DFT-HSE06 predicts that Cd3Zn2Te5 in Cm has a calculated VBM–CBM gap of 1.8 eV. When Zn0.40Cd0.60Te (alloy, F-43m) is measured, the band gap is 1.84 eV (film, 4.5 K, exciton photoluminescence plus binding energy).